Simulation summary

orthorhombic ordered Ga0.75Al0.25P0.5As0.5 (space group Cmm2, orthorhombic), substitutional oxygen impurity at the phosphorus site, 1 in 8
functional: MS-PBEl
calculated widest gap near the Fermi level: 0.378 eV
calculated gap between filled and empty levels: 0.000 eV

geikielite (magnesium titanate) (space group R-3, rhombohedral), substitutional germanium impurity at the oxygen site, 1 in 24
functional: r²SCAN-L
calculated widest gap near the Fermi level: 2.225 eV
calculated gap between filled and empty levels: 0.862 eV
expt.: undoped MgTiO3 (geikielite, R-3): band gap 3.7 eV

orthorhombic Cd2ZnSSe2 (space group Cmc21, orthorhombic), substitutional magnesium impurity at the zinc site, 1 in 6
functional: HSE06 hybrid DFT
calculated widest gap near the Fermi level: 2.040 eV
calculated gap between filled and empty levels: 2.040 eV

monoclinic In2AlAsSb2 (space group Pm, monoclinic)
functional: HSE06 hybrid DFT
calculated widest gap near the Fermi level: 0.498 eV
calculated gap between filled and empty levels: 0.498 eV

rhombohedral ScTlTe2 (space group R-3m, rhombohedral), substitutional antimony impurity at the tellurium site, 1 in 14
functional: HSE06 hybrid DFT
calculated widest gap near the Fermi level: 0.364 eV
calculated gap between filled and empty levels: 0.000 eV

hexagonal AlB2N3 (space group P63mc, hexagonal), substitutional indium impurity at the aluminum site, 25% In
functional: PBEsol+D3(BJ)
calculated widest gap near the Fermi level: 0.247 eV
calculated gap between filled and empty levels: 0.000 eV

orthorhombic Cu3PSe4 (copper selenophosphate) (space group Pmn21, orthorhombic), substitutional tellurium impurity at the copper site (site 2 of 2), 1 in 12
functional: HSE06 hybrid DFT
calculated widest gap near the Fermi level: 0.556 eV
calculated gap between filled and empty levels: 0.000 eV
expt.: undoped Cu3PSe4 (Pmn21): band gap 1.35 eV (optical band gap)

triclinic Mg3Cd3S2Te4 (space group P1, triclinic), neutral tellurium-on-cadmium antisite defect (site 1 of 3), 36-atom cell
functional: AK13
calculated widest gap near the Fermi level: 1.527 eV
calculated gap between filled and empty levels: 1.527 eV

InCrO3 (space group R-3)
functional: r²SCAN+rVV10
calculated widest gap near the Fermi level: 1.875 eV
calculated gap between filled and empty levels: 1.875 eV

Ga2PbBr6 (space group R3)
functional: HSE06+D3(BJ)
calculated widest gap near the Fermi level: 3.382 eV
calculated gap between filled and empty levels: 3.382 eV

rhombohedral NaYTl2Cl6 (space group R-3, rhombohedral), neutral thallium-on-yttrium antisite defect, 40-atom cell
functional: r²SCAN-L
calculated widest gap near the Fermi level: 2.671 eV
calculated gap between filled and empty levels: 2.671 eV

InGa3Al2N6 (space group P2)
functional: DD-PBE0
calculated widest gap near the Fermi level: 3.135 eV
calculated gap between filled and empty levels: 3.135 eV

chalcopyrite cadmium silicon phosphide, substitutional nickel impurity at the cadmium site, 1 in 10
functional: r²SCAN+rVV10
calculated widest gap near the Fermi level: 0.894 eV
calculated gap between filled and empty levels: 0.230 eV
expt.: undoped CdSiP2 (I-42d): band gap 2.2 eV

monoclinic InAl2BP4 (space group Pm, monoclinic), substitutional silicon impurity at the phosphorus site (site 4 of 4), 1 in 16
functional: HSE06 hybrid DFT
calculated widest gap near the Fermi level: 1.059 eV
calculated gap between filled and empty levels: 0.000 eV

monoclinic Ba2Bi2S5 (space group C2/m, monoclinic), neutral interstitial hydrogen, 36-atom cell
functional: HSE06 hybrid DFT
calculated widest gap near the Fermi level: 1.897 eV
calculated gap between filled and empty levels: 0.000 eV

rhombohedral RhTe6Cl3 (space group R-3c, rhombohedral), substitutional bromine impurity at the chlorine site, 1 in 12
functional: DD-RSH-CAM
calculated widest gap near the Fermi level: 1.839 eV
calculated gap between filled and empty levels: 1.839 eV

orthorhombic ZnSnO3 (zinc metastannate) (space group Pnc2, orthorhombic), neutral tin-on-zinc antisite defect, 40-atom cell
functional: HSE06 hybrid DFT
calculated widest gap near the Fermi level: 2.089 eV
calculated gap between filled and empty levels: 0.000 eV
expt.: undoped ZnSnO3 (R-3): band gap 3.7 eV (powder, optical absorption)

monoclinic Nb4Rh5As5 (space group C2, monoclinic), substitutional iron impurity at the rhodium site (7-fold site), 1 in 10
functional: HSE06 hybrid DFT
calculated widest gap near the Fermi level: 0.852 eV
calculated gap between filled and empty levels: 0.852 eV
net spin moment of the cell: 1 μB
largest spin moment on one atom: 1.988 μB

monoclinic RbNaZnS2 (space group C2/c, monoclinic), substitutional silver impurity at the zinc site, 1 in 6
functional: r2SCAN meta-GGA
calculated widest gap near the Fermi level: 2.244 eV
calculated gap between filled and empty levels: 0.280 eV

orthorhombic ordered Ga0.25Al0.75Sb (space group Pmm2, orthorhombic)
functional: DFT (PBEsol)
calculated widest gap near the Fermi level: 0.731 eV
calculated gap between filled and empty levels: 0.731 eV

triclinic SrHgAs2O7 (space group P-1, triclinic), substitutional gallium impurity at the mercury site, 1 in 4
functional: HSE06 hybrid DFT
calculated widest gap near the Fermi level: 3.045 eV
calculated gap between filled and empty levels: 0.000 eV

monoclinic K2CaSn2S4 (space group C2/m, monoclinic), neutral sulfur vacancy (5-fold site), 27-atom cell
functional: HSE06 hybrid DFT
calculated widest gap near the Fermi level: 1.594 eV
calculated gap between filled and empty levels: 1.594 eV

triclinic ScAg11O18 (space group P1, triclinic)
functional: r²SCAN+D3(BJ)-ATM
calculated widest gap near the Fermi level: 0.576 eV
calculated gap between filled and empty levels: 0.576 eV

rhombohedral CsRb2Ag3Bi2 (space group R-3m, rhombohedral), substitutional zinc impurity at the silver site, 1 in 12
functional: HSE06 hybrid DFT
calculated widest gap near the Fermi level: 1.399 eV
calculated gap between filled and empty levels: 0.000 eV